First-principles data

With PBE+D3(BJ), we obtain for hexagonal InGaS$_{2}$ (space group P$\bar{6}$m2) (same cell size and shape as InGaSe$_{2}$) a computed energy gap of 0.51 eV.
Calculations on trigonal Hg$_{2}$Sb$_{2}$Te$_{5}$ (space group P$\bar{3}$m1) ((0001)-plane biaxial strain: +2%) with LDA yield a computed energy gap of 0.00 eV.
Calculations on cubic LaAlO3 (space group Pm-3m) (-1.6% uniaxial strain along [111]) with PET-OMat-S (machine-learned potential) yield a mean atomic volume of 11.0 Å³ per atom. When unstrained LaAlO3 (Pm-3m) is measured, the volume is 11.08 Å³/atom (diffraction).
With PBEsol, we obtain for Zn4Bi2S (space group P4/mmm) a density of electronic states g(E) within roughly 0.2 eV on either side of the Fermi level of 0.267 states/eV per atom.